First-principles data

* Al6PAs5 [P-4m2], under 1 GPa: PBEsol (remark: without LO-TO splitting) top optical phonon 434 cm-1
* TiSn2 [I4/mcm]: PBEsol volume 21.6 Å³/atom
* rock salt ScSe [Fm-3m], under biaxial strain of -2% in the (001) plane: HSE06 density of states within about 0.2 eV of the Fermi level 0.458 states/eV per atom, mean Fermi velocity 8.539 10⁵ m/s, energy relative to the unstrained cell 12.88 meV/atom, mean in-plane stress, positive in tension -5.402 GPa
* ScAu2Cd [Fm-3m]: HSE12s calculated band gap 0.00 eV
* Ti3TeO5 [P31m]: HSE06+D3 density 3.881 g/cm³, mean distance to the nearest neighbour 2.039 Å, lattice constant a 5.332 Å, lattice constant c 6.104 Å, mean distance from the Te site to its 3 nearest neighbours 2.768 Å
* CaYLiS3 [C2/m]: PBEsol static permittivity 16.9
* CuAu-type CuInS2, under biaxial strain of -1.5% in the (110) plane: HSE06 (remark: without LO-TO splitting) top optical phonon 313 cm-1; vs expt.: unstrained CuInS2 (I-42d): highest zone-centre phonon 328 cm⁻¹ (infrared spectroscopy)
* TaNb5N3 [Cm]: HSE06 calculated band gap 0.00 eV
* Ba3Sc2ZrO9 [P-3m1]: MACE-MPA-0 (machine-learned potential) bulk modulus 122 GPa
* B3AlP3As [Pmm2]: PET-OMat-S (machine-learned potential) energy of formation -0.21 eV/atom
* VMoN [P31m]: OFR2 calculated band gap 0.00 eV
* Sc2RuNi [P4/mmm]: AM05 energy of formation -0.53 eV/atom
* In3Ga3P4Sb2 [P3m1], applied [11-20]–[1-100] shear of +3%: HSE06 calculated band gap 0.00 eV
* YZr3N4 [Pm-3m]: PBEsol Poisson's ratio (Hill average) 0.227, longitudinal speed of sound in a polycrystal 8.086 km/s, transverse speed of sound in a polycrystal 4.808 km/s, elastic Debye temperature 686.3 K
* Ga3As2Sb [P3m1], using the In3As2Sb cell parameters: r²SCAN-L density of states within about 0.2 eV of the Fermi level 0.054 states/eV per atom
* KAgO2 [Cmcm]: HSE06 calculated band gap 2.56 eV